Computed values

Within hybrid DFT (HSE06), LuNiSi3 (Cmmm, No. 65) is found to have a Debye temperature of 493 K. Within HSEsol, PbTaSe2 (P-6m2, No. 187) is found to have a Debye temperature of 191 K. Experiment gives it a Debye temperature of 145 K (single crystal, calorimetric, low-temperature heat capacity). Within r²SCAN0, hexagonal Pd2Si is found to have a Debye temperature of 328 K. As measured, it has a Debye temperature of 337 K (calorimetric, low-temperature specific heat). L10 PtHg was studied in HSE06+D3, where its Debye temperature equals 218 K. Experimentally, PtHg (tetragonal, P4/mmm) has a Debye temperature of 206 K (from recoil-free fraction, in two-phase PtHg/Hg2Pt sample, 199Hg Mössbauer spectroscopy).